Task: estimate the DD-RSH-CAM result for r-boron nitride (-0.75% equibiaxial strain in (0001)).
Answer: calculated band-gap energy 6.50 eV
Experimentally, unstrained BN (3-layer polytype, R3m) has an optical gap of 5.95 eV (8 K, micro-photoluminescence).

Task: estimate the DFT-HSE06 result for AlGeP (R3m, rhombohedral).
Answer: calculated min. direct gap 1.793 eV

Q: What does DFT-r2SCAN give for Cd3Mg2Se4Te2Zn (P1, triclinic)?
A: The enthalpy of formation is -0.91 eV/atom.

Q: What does DFT (LDA) give for As2BrClHg3 (P1, triclinic)?
A: The enthalpy of formation is -0.33 eV/atom.

Task: estimate the DFT-r2SCAN result for BiCu2LaO2Se2 (P4mm, tetragonal) (+0.5% equibiaxial strain in (100)).
Answer: min. optical phonon freq. at Γ (imag. as negative) 39.32 cm⁻¹

Q: What does DFT-PBEsol give for MgZn3STe3 (Pmm2)?
A: The enthalpy of formation is -0.55 eV/atom.

Q: What does AM05+U give for CdCu2S2SiTe2 (C2, monoclinic) ([001] axis strained uniaxially by -1%)?
A: The cell volume per atom is 22.8 Å3/atom.

Q: What does DFT-r2SCAN give for CoNi5 (Cmmm, orthorhombic)?
A: The cell volume per atom is 10.6 Å3/atom.

Q: What does r2SCAN+D3(BJ) give for GeLuTe3 (P-31m, trigonal)?
A: The min. optical phonon freq. at Γ (imag. as negative) is 39.51 cm⁻¹.

Task: estimate the PET-OMAD-S (machine-learned potential) result for ReAlSn (P4/nmm) (remark: without LO-TO splitting).
Answer: highest-frequency Γ mode without LO–TO splitting 394 cm⁻¹

Task: estimate the SOGGA result for CdGa4Sb4Te (R3m, rhombohedral) (remark: doubtful: the gap is so narrow that the bands may be crossed or inverted).
Answer: calculated band-gap energy 0.08 eV
Measurements on CdGa4Sb4Te (alloy, F-43m) find a band gap of 0.8 eV (300 K, handbook value).

Q: What does SevenNet-0 (machine-learned potential) give for Ga2MnRu3 (P-3m1, trigonal)?
A: The min. optical phonon freq. at Γ (imag. as negative) is 86.43 cm⁻¹.

Task: estimate the BLYP result for cobalt diantimonide (I4/mcm, tetragonal).
Answer: min. optical phonon freq. at Γ (imag. as negative) 13.69 cm⁻¹

Task: estimate the MACE-MPA-0 (machine-learned potential) result for Ba2CuAg3O4 (C2/m).
Answer: Γ-point frequency of the computational cell's topmost phonon branch 559.4 cm⁻¹ and enthalpy of mixing ΔH_mix from the I41/amd end members BaCu2O2 and BaAg2O2 -2.638 meV/atom

Task: estimate the r2SCAN+D3(BJ) result for GeHfO8Sn2 (Cmm2, orthorhombic).
Answer: hole effective mass (harmonic mean over directions) 1.627 m_0

Task: estimate the optB88-vdW result for BiBr5IInK2 (P1, triclinic).
Answer: calculated band-gap energy 1.43 eV

Task: estimate the r2SCAN+SOC result for CoErSi (P4/nmm, tetragonal).
Answer: density of electronic states g(E) within roughly 0.2 eV on either side of the Fermi level 1.844 states/eV per atom, maximum site-projected spin moment 2.915 μ_B and highest atom-resolved orbital moment mL in absolute value 1.049 μ_B

Q: What does PET-MAD-S 1.6+D3(BJ) (machine-learned potential) give for 2H-tin disulfide?
A: The min. optical phonon freq. at Γ (imag. as negative) is 203.1 cm⁻¹, the average κL at 300 K is 10.23 W m-1 K-1, the 300 K lattice thermal conductivity (LTC) transverse to the c axis is 14.32 W m-1 K-1, the κph ∥ c at 300 K is 2.053 W m-1 K-1 and the Tr(κL)/3 at 300 K with zero isotopic mass variance is 10.46 W m-1 K-1.
Experiment gives SnS2 (P-3m1) a thermal conductivity of 3.45 W/(m K) (nanostructure, 16 nm, in the basal plane, 295 K, microfabricated thermoelectric measurement platform).

Q: What does rVV10 give for BF2 (P2_1/c, monoclinic) (remark: without LO-TO splitting)?
A: The highest-frequency Γ mode without LO–TO splitting is 1357 cm⁻¹.

Task: estimate the G0W0+BSE result for sodium bifluoride (Pnnm, orthorhombic).
Answer: EB of the lowest-lying direct exciton 2.367 eV, excitation energy of the lowest-lying bright excitonic state 10.17 eV and index of refraction n at a wavelength of 589 nm accounting for electron-hole attraction 1.315
Experiment gives NaHF2 (R-3m) a refractive index of 1.33 (single crystal, at 589 nm, along c).

Q: What does DFT (LDA) give for P2ScTi (R-3m, rhombohedral) (under an applied pressure of 10 GPa)?
A: The density of electronic states g(E) within roughly 0.2 eV on either side of the Fermi level is 0.484 states/eV per atom and the average Fermi velocity is 4.550 10⁵ m/s.

Q: What does SOGGA give for Ga3InP3Sb (R3m, rhombohedral)?
A: The cell volume per atom is 23.2 Å3/atom.

Q: What does DFT-HSE06 give for CrF6GeIn (P3, trigonal) ([11-20] axis strained uniaxially by -0.75%)?
A: The calculated band-gap energy is 3.49 eV.

Q: What does PET-OMat-S (machine-learned potential) give for PtCuAl (Imm2) (remark: without LO-TO splitting)?
A: The highest-frequency Γ mode without LO–TO splitting is 273 cm⁻¹.

Q: What does DFT-PBEsol give for AgPdTi2 (Fm-3m, cubic)?
A: The C44 is 38.37 GPa.

Q: What does DFT-r2SCAN give for GeHf (Cmcm, orthorhombic) (remark: doubtful)?
A: The average Fermi velocity is 4.626 10⁵ m/s.

Task: estimate the LAK result for Al2InSb4Ti (I-4, tetragonal) (remark: doubtful).
Answer: density of electronic states g(E) within roughly 0.2 eV on either side of the Fermi level 0.451 states/eV per atom

Task: estimate the SevenNet-l3i5 (machine-learned potential) result for AlIn3N5Sc (R3m, rhombohedral) ([1-100] axis strained uniaxially by +2%).
Answer: cell volume per atom 14.8 Å3/atom

Task: estimate the PET-OMat-S (machine-learned potential) result for Ag4GaZn2 (Cmmm, orthorhombic).
Answer: Hill-averaged shear modulus GH 23.86 GPa, Young's modulus (Voigt–Reuss–Hill average) 64.83 GPa, Poisson's ratio (Hill) 0.358, longitudinal wave velocity of the polycrystalline aggregate 3.573 km/s, transverse acoustic velocity vT in polycrystalline form 1.678 km/s and elastic Debye temperature θD 215.8 K

Task: estimate the DFT-PBEsol result for BLi2 (R-3m, rhombohedral) (at the lattice parameters of Mg2B).
Answer: density of electronic states g(E) within roughly 0.2 eV on either side of the Fermi level 0.270 states/eV per atom, direction-averaged ωp 4.695 eV, free-carrier plasma energy in the ab plane 5.311 eV, ħω_p,c 3.117 eV, orientation-averaged ρλ product 15.72 10⁻¹⁶ Ω m² and basal-plane ρλ 12.55 10⁻¹⁶ Ω m²

Task: estimate the DFT-PBEsol result for O6PtSrW (P312, trigonal) (remark: doubtful).
Answer: electron effective mass 2.49 m_0

Q: What does DFT-HSE06 give for Ta2W (I4/mmm, tetragonal)?
A: The cell volume per atom is 17.2 Å3/atom.